compound & space group & case & theory & remark & result & expt. \\
\hline
hafnon (hafnium(IV) silicate) & - & - & PBE & doubtful: it includes the strain energy of another functional's geometry & enthalpy of formation -3.2 eV per atom & formation enthalpy = -2050 kJ/mol (powder, 298 K, drop solution calorimetry) \\
TaWMo2Se8 & Pmm2 & neutral W-on-Mo antisite (site 2 of 2), 24-atom cell & PBE+D3(BJ) & doubtful & electronic density of states near the Fermi level (within about 0.4 eV) 0.273 states/eV per atom & - \\
InAsCrO$_6$ & P312, #149 & - & PBEsol & - & volume per atom 10 Å3/atom & - \\
Nb$_2$SC MAX phase & - & P at the C position, 1 in 8 & WC & - & electronic density of states near the Fermi level (within about 0.4 eV) 0.488 states/eV per atom & - \\
SnGe$_2$ & Imm2, #44 & (0 1 0) face, 12.8 Å film, hydrogen-capped & PBE & - & nucleus-to-nucleus film thickness excluding hydrogen atoms 10.59 Å; closest contact distance among atoms other than hydrogen 2.483 Å & - \\
InAlNSb & R3m, #160 & Se at the N position, 14.3% Se & r²SCAN & - & electronic density of states near the Fermi level (within about 0.4 eV) 0.191 states/eV per atom & - \\
Nb$_2$CN & C2/m, #12 & (0 1 0) face, 4.7 Å film & PBE & - & electronic density of states near the Fermi level (within about 0.2 eV) 0.597 states/eV per atom & - \\
Mg$_2$CdZn$_2$O$_5$ & R3m, #160 & neutral Zn self-interstitial, 30-atom cell & HSE06@PBE & - & computed maximum bandgap in the neighbourhood of the Fermi energy 1.191 eV; computed E$_{LUMO}$ − E$_{HOMO}$ 1.191 eV & - \\
SrMgO4 & P21/c & - & PBEsol & - & mean nearest-neighbour (NN) distance of strontium for a coordination number of 6 2.522 Å & - \\
In$_4$Ga$_2$ScAlN$_8$ & C2, #5 & - & GFN1-xTB (tight binding) & - & bulk modulus B 85 GPa & - \\
Ga$_4$AlAs$_5$ & I$\bar{4}$, #82 & (1 0 0) face, 9.0 Å film & PBEsol & - & computed E$_g$^dir 0.910 eV & Al0.2Ga0.8As (alloy, F-43m): band gap = 1.7 eV (film, host layers of quantum well solar cell) \\
CoCdAs & P4/nmm & (100) surface, 8.0 Å film & MACE-MPA-0 (machine-learned potential) & - & surface energy σ 0.5 J/m^2 & - \\
Al$_3$InGa$_2$As$_6$ & P1, #1 & - & PBE & - & energy relative to the composition-weighted average of In$_2$GaAs$_3$ and Al$_2$GaAs$_3$ in their Imm2 forms 5.380 meV per atom & - \\
In$_3$GaP$_2$As$_2$ & Fmm2, #42 & - & PBE & - & volume per atom 26 Å3/atom & - \\
Ag3Au5 & I4/mmm & neutral Au vacancy (next to 6 Ag and 6 Au), 32-atom cell & PBEsol & - & mean outward relaxation of the nearest neighbours around the defect -0.041 Å; max. displacement of host atoms 0.054 Å & - \\
SnSiO$_4$ & Cmmm, #65 & neutral antisite Si on the Sn sublattice, 24-atom cell, from the pure elements & PBEsol & - & energy of formation -2.7 eV & - \\
FeCo6Pt & P4/mmm & - & PBEsol & - & electronic density of states near the Fermi level (within about 0.4 eV) 1.201 states/eV per atom; spin polarization near the Fermi level -50.70 %; largest local magnetic moment (spin contribution) 2.526 Bohr magnetons & - \\
reidite (zirconium(IV) silicate) & - & (0 0 1) face, 7.8 Å film & LDA & doubtful: it includes the strain energy of another functional's geometry & surface energy σ 1.4 J/m^2 & - \\
RbMgBO$_3$ & P6$_3$/mmc, #194 & Ge at the B position, 1 in 6 & TPSS & doubtful: it includes the strain energy of another functional's geometry & substitution energy E$_{sub}$ 3.6 eV & - \\
Be4Te3Se & P-43m & - & PBEsol & - & static relative permittivity 9 & - \\
Pd$_2$GeSi & P2$_1$, #4 & - & PBEsol & - & electronic density of states near the Fermi level (within about 0.2 eV) 0.300 states/eV per atom & - \\
PdNi & R$\bar{3}$m, #166 & (11$\bar{2}$0) face, 9.3 Å film & PBE & doubtful: it includes the strain energy of another functional's geometry & surface energy σ 1.9 J/m^2 & - \\
wolframite indium orthotantalate & - & (0 1 0) face, 11.6 Å film & PBEsol & - & computed E$_g$^dir 3.200 eV & - \\
hcp technetium & P6$_3$/mmc, #194 & (10$\bar{1}$0) face, 7.1 Å film & r2SCAN+rVV10 & - & electronic density of states near the Fermi level (within about 0.2 eV) 1.038 states/eV per atom & - \\